DFT results

When Ga2AlP2As (space group P3m1) (on the lattice of In2AlP2As) is calculated with MACE-MPA-0 (machine-learned potential), the incompressibility is 33 GPa. In experiments on Fe0.5Pd0.5 (alloy, Fm-3m), the saturation moment per atom is 1.586 μB. When L10 FePd (space group P4/mmm, No. 123) is calculated with DFT (PBEsol), the magnetic moment is 1.61 μB/atom. We ran PET-OMAD-S (machine-learned potential) on Al2PAs (space group Pmn2_1, No. 31) (+0.8% biaxial strain in the (001) plane) and found that its strain-induced change in total energy is 1.406 meV atom⁻¹ and its mean in-plane stress σ∥ (positive = tensile) is 1.286 GPa. When Ge7C (space group Amm2, No. 38) is calculated with DFT-LDA, the N(E) within ~0.2 eV of EF is 0.127 states/eV per atom. Experiment gives Mo2Se3Te (alloy, P63/mmc) an optical gap of 1.42 eV (1 layer, photoluminescence peak). We ran HSE06@PBE on Mo2Se3Te (space group P3m1, No. 156) (-0.5% uniaxial strain along [11-20]) and found that its calculated band-gap energy is 1.01 eV. When Cs2PtC2 (space group P-3m1) is calculated with PET-MAD-S 1.6 (machine-learned potential), the formation enthalpy is -0.20 eV/atom. When Ca2CoReO6 (space group I4/m) is calculated with SevenNet-0 (machine-learned potential) (remark: without LO-TO splitting), the maximum zone-center phonon frequency (no LO-TO splitting) is 717 cm⁻¹. We ran MACE-MPA-0 (machine-learned potential) on Mg5Zn3S8 (space group R3m, No. 160) and found that its volume per atom is 17.5 Å^3/atom. We ran MACE-MPA-0 (machine-learned potential) on NdAu2Si2 (space group I4/mmm, No. 139) (remark: not the ground state) and found that its formation enthalpy is -0.62 eV/atom. We ran DFT (PBE) on a two-dimensional crystal of SnBiSbTe4 and found that its calculated band-gap energy is 0.70 eV. In the lab, CsH (Fm-3m) shows a band gap of 4.4 eV (at zero pressure). When CsCl-type CsH (space group Pm-3m) (+0.75% shear strain between [110] and [001]) is calculated with PBE0, the calculated band-gap energy is 4.17 eV. When HfZrNi6 (space group P-6m2, No. 187) (-1.5% biaxial strain in the (10-10) plane, other dimensions held) is calculated with DFT (PBEsol), the N(E) within ~0.2 eV of EF is 0.247 states/eV per atom, the strain-induced change in total energy is 8.807 meV atom⁻¹ and the mean in-plane stress σ∥ (positive = tensile) is -7.548 GPa. Experimentally, SiO2 (P42/mnm) has an optical gap of 8.75 eV (single crystal, 290 K, optical absorption threshold). We ran r2SCAN meta-GGA on SiO2 (space group P6_222, No. 180) and found that its calculated smallest valence-to-conduction band gap at the same k-point is 6.337 eV. We ran r2SCAN+rVV10 on WSnTe4 (space group P3m1, No. 156) and found that its N(E) within ~0.2 eV of EF is 0.444 states/eV per atom. When GeSi3 (space group C2, No. 5) (-4.5% biaxial strain in the (001) plane) is calculated with DFT (PBEsol), the longest Ge–X distance (X = first-shell neighbor) is 2.430 Å and the perpendicular strain ε⊥ along the (001) normal is 3.229 %. When Y3Sc4GaN8 (space group Pmmm, No. 47) (-2% uniaxial strain along [100]) is calculated with r2SCAN meta-GGA, the strain-induced change in total energy is 5.447 meV atom⁻¹ and the uniaxial stress σ (positive in tension) is -7.046 GPa. In the lab, Si3N4 (amorphous) shows a band gap of 5.0 eV (approximate value). When β-Si3N4 (space group P6_3/m, No. 176) (started as P63/m) is calculated with HSE03, the calculated band-gap energy is 5.50 eV. When a two-dimensional crystal of Nb2ReMoS8 is calculated with revPBE, the N(E) within ~0.2 eV of EF is 0.310 states/eV per atom. We ran DFT (PBE) on Ga2AlP2Sb (space group Cm, No. 8) and found that its average P-site bond length (4 nearest neighbors) is 2.410 Å. We ran DFT (PBEsol) on InPtZn (space group Imma, No. 74) and found that its lattice constant a is 5.176 Å, its lattice constant b is 5.460 Å, its c-axis lattice parameter is 7.148 Å, its volumetric mass density is 12.34 g/cc, its average nearest-neighbor distance ⟨dNN⟩ is 2.719 Å and its shortest Pt nearest-neighbour distance is 2.594 Å. In experiments on GeTe (amorphous), the optical gap is 0.5 eV (300 K, photon energy where absorption coefficient is 100 cm-1, optical absorption). When cubic GeTe (space group Fm-3m, No. 225) is calculated with PBE0, the calculated band-gap energy is 0.84 eV. When Ni2InBi (space group P4mm, No. 99) (at 4 GPa) is calculated with DFT (PBEsol), the lattice constant a is 3.547 Å, the c-axis lattice parameter is 5.317 Å, the volumetric mass density is 10.95 g/cc, the average nearest-neighbor distance ⟨dNN⟩ is 2.519 Å, the shortest Bi nearest-neighbour distance is 2.552 Å and the longest Bi–X distance (X = first-shell neighbor) is 2.765 Å. When a two-dimensional crystal of HfTiSe4 (+1% uniaxial strain along a shortest lattice vector) is calculated with DFT (PBE), the strain-induced change in total energy is 0.542 meV atom⁻¹ and the 2D uniaxial stress σ (positive in tension) is 0.573 N/m. When Ag3Cu3Sn2 (space group Pmm2, No. 25) (-2% biaxial strain in the (001) plane) is calculated with DFT (PBEsol), the volume per atom is 16.0 Å^3/atom. When Cu2ClI (space group Pmc2_1, No. 26) is calculated with DFT (PBE), the polycrystalline shear modulus in the Voigt-Reuss-Hill approximation is 12.62 GPa and the Hill-averaged Young's modulus is 34.36 GPa. In the lab, unstrained TiO2 (anatase, I41/amd) shows a highest zone-centre phonon of 639 cm⁻¹ (powder, Raman). When anatase TiO2 (space group I4_1/amd, No. 141) (+1.2% uniaxial strain along [001]) is calculated with rev-vdW-DF2 (remark: doubtful: the differences between the cells may be largely numerical noise or rounding; without LO-TO splitting), the maximum zone-center phonon frequency (no LO-TO splitting) is 620 cm⁻¹. We ran MS2 on InAlP2 (space group P-4m2) (-1% uniaxial strain along [110]) and found that its strain-induced change in total energy is 0.538 meV atom⁻¹ and its uniaxial stress σ (positive in tension) is -0.708 GPa. When Mg3Zn2O5 (space group I4/mmm, No. 139) is calculated with revPBE, the calculated band-gap energy is 2.20 eV. Experimentally, GeO2 (amorphous) has a shear modulus of 18 GPa. Experimentally, GeO2 (amorphous, glass) has a Young's modulus of 43.3 GPa. We ran PET-OMat-S (machine-learned potential) on GeO2 (space group R32) and found that its polycrystalline shear modulus in the Voigt-Reuss-Hill approximation is 15.03 GPa, its Hill-averaged Young's modulus is 40.43 GPa, its elastic stiffness coefficient c11 is 49.94 GPa, its elastic stiffness coefficient c12 is 23.44 GPa, its elastic stiffness coefficient c13 is 39.85 GPa and its elastic stiffness coefficient c33 is 146.9 GPa. We ran DFT (PBEsol) on NaHgP (space group P6_3mc, No. 186) and found that its volumetric mass density is 5.577 g/cc, its average nearest-neighbor distance ⟨dNN⟩ is 2.623 Å, its lattice constant a is 4.327 Å, its c-axis lattice parameter is 9.349 Å and its average Hg-site bond length (3 nearest neighbors) is 2.508 Å. When Ru2Ir5Co5 (space group P3m1, No. 156) (-0.75% biaxial strain in the (0001) plane) is calculated with DFT (PBEsol), the perpendicular strain ε⊥ along the (0001) normal is 0.509 %. Experiment gives Co (P63/mmc) a volume of 11.07 Å³/atom (diffraction). We ran optB88-vdW on hcp Co (space group P6_3/mmc, No. 194) and found that its volume per atom is 10.7 Å^3/atom.